First-principles data

r2SCAN+rVV10 predicts that Ti2RuO7 (P21/c) has a heat of formation of -2.3 eV atom⁻¹.
HSE06 hybrid DFT predicts that tetragonal Tc2SnO6 (P4_2/mnm) has a calculated electronic band gap of 2.6 eV.
HSE06 hybrid DFT gives rhombohedral ZnSiO3 (R3c) a calculated minimum direct energy gap of 5.83 eV.
r2SCAN meta-GGA predicts that Cm2ZrO5 (C2/c) has a bulk modulus B0 of 155 GPa.
When VInO4 (Cmcm) is measured, the bulk modulus is 69 GPa (powder, synchrotron X-ray diffraction in a diamond-anvil cell). DFT (PBEsol) gives tetragonal VInO4 (I4_1/a) a bulk modulus B0 of 159 GPa.
r2SCAN meta-GGA gives orthorhombic Fe4W (Fmmm) (remark: the magnetic order is undecided) a maximum atomic magnetic moment μ_max of 2.84 μ_B, a μ_0M_s of 0.00 T, an abs((N_↑ − N_↓)/(N_↑ + N_↓)) at EF of 0.00 % and an energetic preference for ferromagnetism over the lowest-lying alternative ordering of -2.3 meV per magnetic atom.
r2SCAN+rVV10 gives Ba3Mo2O7 (I4/mmm) a volume per atom of 15 Å³/atom.
r2SCAN+rVV10 predicts that monoclinic Sn2SiTe6 (Cm) has a crystallographic density Dx of 5.94 g/cm^3 and a DOS at the Fermi level of 0.32 per eV per atom.